| Compound | Symmetry | System | Method | Remark | Result | expt. |
|---|---|---|---|---|---|---|
| GeSiTi₂ | #47 | (100) biaxial strain, ε = -1.2% | DFT (PBE) | - | calculated bandgap energy 0.0 eV | - |
| CuAu-ordered InGaSb2 | P-4m2 | - | DFT (PBE) | - | density 5.349 g cm⁻³; mean nearest-neighbour distance 2.754 angstrom; a-axis lattice constant 4.544 angstrom; cell length c 6.436 angstrom; minimum distance from Ga to any other atom 2.723 angstrom | - |
| niobium arsenide | #109 | - | PET-OMAD-S (machine-learned potential) | without LO-TO splitting | maximum zone-center phonon frequency (no LO-TO splitting) 272 cm-1 | highest zone-centre phonon = 268.2 cm⁻¹ (non-centrosymmetric body-centred tetragonal (NbAs type), single crystal, 300 K, polarized micro-Raman) |
| S₃Se₃Sn₂V | #156 | - | DFT (PBE) | - | magnetic moment per atom 0.1 μB per atom | - |